Compound	Space group	System	Functional	Remark	Result	measured
orthorhombic Cu2GeTe3	Imm2	-	HSE06 hybrid DFT	-	average DOS within approximately ±0.2 eV of the Fermi level 0.071 states/eV per atom	-
triclinic C10H6F6N2O2	P-1	at a pressure of 2 GPa	HSE06+D3(BJ)	-	calculated minimum direct energy gap 4.203 eV; directional harmonic mean hole mass ⟨1/m_h*⟩⁻¹ 3.722 m_0	-
tetragonal La2CrAlO6	P4/mmm	-	AM05	not the ground state	directional harmonic mean hole mass ⟨1/m_h*⟩⁻¹ 1.747 m_0; largest atomic spin magnetic moment 2.610 μB	-
hexagonal CrC2	P6/mmm	-	LDA (VWN)	not the ground state	average DOS within approximately ±0.2 eV of the Fermi level 0.735 states/eV per atom; average electron speed at the Fermi level 3.462 10⁵ m/s; largest atomic spin magnetic moment 0.000 μB	-
monoclinic KTlO	C2/m	-	N12	-	volume 24 Å^3/atom	volume 23.41 Å³/atom (diffraction)
orthorhombic PbZn3Se3Te	Imm2	-	PET-OMAD-S (machine-learned potential)	without LO-TO splitting	maximum zone-center phonon frequency (no LO-TO splitting) 221 cm⁻¹	-
rhombohedral SnTi3S8	R-3m	-	rev-vdW-DF2	-	volume 21 Å^3/atom	-
cubic Zn3SnO	Pm-3m	-	optB88-vdW	-	E_form -0.2 eV atom⁻¹	-
SrLaNaSTe2	Cmcm	-	PET-OMAD-S (machine-learned potential)	-	G_VRH 20.21 GPa; Hill Young's modulus E_H 50.97 GPa; Poisson's ratio (Voigt–Reuss–Hill average) 0.261; v_L (polycrystal) 3.543 km s⁻¹; transverse acoustic velocity v_T in polycrystalline form 2.015 km s⁻¹; θ_D from elastic constants 215.0 K	-
Mn2IrRu2PtAl2	P-4m2	on the lattice of Mn2IrCo2PtAl2	DFT (PBEsol)	-	average DOS within approximately ±0.2 eV of the Fermi level 0.601 states/eV per atom; near-E_F spin polarization 96.08 %; G_VRH 130.9 GPa; Hill Young's modulus E_H 342.9 GPa; C11 511.5 GPa; C12 141.2 GPa	-
Pb3Hg3S2Se4	Cm	-	DFT (PBEsol)	-	directional harmonic mean hole mass ⟨1/m_h*⟩⁻¹ 0.493 m_0	-
monoclinic Al2Ga2SSe5	Cm	-	PET-MAD-S 1.6+D3(BJ) (machine-learned potential)	without LO-TO splitting	maximum zone-center phonon frequency (no LO-TO splitting) 410 cm⁻¹	-
cubic PoCl2	Fm-3m	-	PBEsol+SOC	-	E_form -0.5 eV atom⁻¹	-
trigonal HfSi5CGe5	P3m1	-	vdW-DF3-opt1	-	average DOS within approximately ±0.4 eV of the Fermi level 0.306 states/eV per atom	-
tetragonal MoAu8	I4/mmm	-	DFT (PBEsol)	-	E_form 0.2 eV atom⁻¹	-
hexagonal WN	P63mc	(0001) biaxial strain, ε = -0.8%	r2SCAN meta-GGA	-	average DOS within approximately ±0.4 eV of the Fermi level 0.374 states/eV per atom; average of the two in-plane principal stresses (tension taken as positive) -4.928 GPa	-